Computed values

Within BLYP, cubic cesium sodium chromium fluoride (Cs₂NaCrF₆) [No. 225] is found to have a total magnetic moment per atom of 0.30 μB/atom. Within PBEsol, orthorhombic molybdenum iron boride (MoFe₂B₄) [No. 71] is found to have a total magnetic moment per atom of 0.20 μB/atom. Within PBE, monoclinic calcium manganese telluride (CaMnTe₂) [No. 12] (uniaxial [010] strain of -1.5%) is found to have a total magnetic moment per atom of 0.00 μB/atom. tetragonal strontium ruthenium tin oxide (Sr₂RuSnO₆) [No. 87] (uniaxial [100] strain of -1.2%) was studied in PBE (remark: not the ground state), where its total magnetic moment per atom equals 0.20 μB/atom. Within PBE, L10 FeNi (under biaxial strain of -4.5% in the (001) plane) is found to have a total magnetic moment per atom of 1.46 μB/atom. Measurements on unstrained FeNi (alloy, Fm-3m) find a saturation moment per atom of 1.64 μB (magnetic induction). Within optB86b-vdW, beta-cobalt is found to have a total magnetic moment per atom of 1.58 μB/atom. As measured, it has a saturation moment per atom of 1.7 μB (fcc, bulk phase value). Within PBE+D3(BJ), VTaSe4 [P-6m2] (spins alternating (0001) planes) is found to have a total magnetic moment per atom of 0.00 μB/atom. Within PW91, pyrophanite (manganese titanate) [No. 148] (ε = +2% along [0001], all other strain components zero) is found to have a total magnetic moment per atom of 0.00 μB/atom.